First-principles data

L12 FePd3 (#221) by revPBE => spin contribution to the Fe magnetic moment 3.39 μ_B, spin contribution to the Pd magnetic moment 0.35 μ_B; vs expt.: ordered moment 2.73 μB (ordered AuCu3 type, for Fe), ordered moment 0.47 μB (for Pd, neutron diffraction)
BaFeSi4O10 (P4/ncc) by PBEsol => spin contribution to the Fe magnetic moment 3.30 μ_B
KFeO2 (potassium ferrite) (#61) by HSE06+D3 => spin contribution to the Fe magnetic moment 3.71 μ_B; vs expt.: ordered moment 3.91 μB (for Fe)
FeAl2O4 (Fd-3m) by AM05 => spin contribution to the Fe magnetic moment 3.12 μ_B
FeOCl (iron oxychloride) (#59) by vdW-DF2 => spin contribution to the Fe magnetic moment 3.38 μ_B
Fe2(SeO3)3 (ferric selenite) (#176) by revTPSS => spin contribution to the Fe magnetic moment 3.72 μ_B
hexagonal iron germanide (#191) by HSE06 => spin contribution to the Fe magnetic moment 2.94 μ_B; vs expt.: ordered moment 1.67 μB (hexagonal, for Fe, 4.2 K)
Fe4O5 (Cmcm) by r2SCAN+D4 => spin contribution to the Fe magnetic moment 3.65 μ_B, spin contribution to the O magnetic moment 0.34 μ_B
PbFeO(BO3) (#62) by BEEF-vdW => spin contribution to the Fe magnetic moment 3.60 μ_B
calcite-type iron borate (#167) by LAK => spin contribution to the Fe magnetic moment 4.03 μ_B; vs expt.: ordered moment 4.7 μB (for Fe, 77 K)
Fe3Al2Si3O12 (Ia-3d) by RPBE => spin contribution to the Fe magnetic moment 3.49 μ_B
Fe2Mo3O8 (P63mc) by r2SCAN => spin contribution to the Fe magnetic moment 3.52 μ_B, spin contribution to the Mo magnetic moment 0.08 μ_B; vs expt.: ordered moment 4.61 μB (hexagonal polar, for Fe, 1.7 K, neutron powder diffraction)
Ba2BiFeS5 (Pnma) by LAK => spin contribution to the Fe magnetic moment 3.64 μ_B; vs expt.: ordered moment 3.78 μB (orthorhombic Pnma, for Fe, neutron powder diffraction)
FePS3 (iron phosphorus trisulfide) (#12) by LAK => spin contribution to the Fe magnetic moment 3.53 μ_B; vs expt.: ordered moment 4.52 μB (monoclinic layered, single crystal, for Fe, 2 K, single-crystal neutron diffraction)
La4FeSb2Se10 (#57) by r2SCAN+rVV10 => spin contribution to the Fe magnetic moment 3.24 μ_B
triphylite (LFP) by vdW-DF-cx => spin contribution to the Fe magnetic moment 3.29 μ_B; vs expt.: ordered moment 4.09 μB (olivine, orthorhombic, for Fe, quoted from earlier work)
alpha-iron(III) oxide by rev-vdW-DF2 => spin contribution to the Fe magnetic moment 3.24 μ_B; vs expt.: ordered moment 5 μB (α, corundum, for Fe, approximate, neutron diffraction)
L10 iron platinum (#123) by rVV10 => spin contribution to the Fe magnetic moment 2.93 μ_B, spin contribution to the Pt magnetic moment 0.40 μ_B; vs expt.: ordered moment 2.8 μB (for Fe, by neutron diffraction, on a bulk sample)
Ca2Fe2O5 (dicalcium ferrite) (#62) by r2SCAN => spin contribution to the Fe magnetic moment 3.73 μ_B; vs expt.: ordered moment 4.5 μB (for Fe, 4.2 K)
inverse Heusler Fe2CoGa by r2SCAN+D3 => spin contribution to the Fe magnetic moment 2.77 μ_B, spin contribution to the Co magnetic moment 1.52 μ_B
marcasite iron ditelluride (#58) by LAK => spin contribution to the Fe magnetic moment 3.39 μ_B
SrFe2As2 (Sr-122) (#139) by RPBE => spin contribution to the Fe magnetic moment 2.22 μ_B; vs expt.: ordered moment 0.94 μB (for Fe)
Fe2SiO4 (iron orthosilicate) (#62) by vdW-DF2 => spin contribution to the Fe magnetic moment 3.37 μ_B; vs expt.: ordered moment 3.9 μB (olivine, for Fe, Fe II site, neutron diffraction)
RbFeMo2O8 (rubidium iron molybdate) (#164) by vdW-DF2 => spin contribution to the Fe magnetic moment 3.79 μ_B; vs expt.: RbFeMo2O8 (P-3): ordered moment 3.9 μB (for Fe, 2 K, neutron diffraction)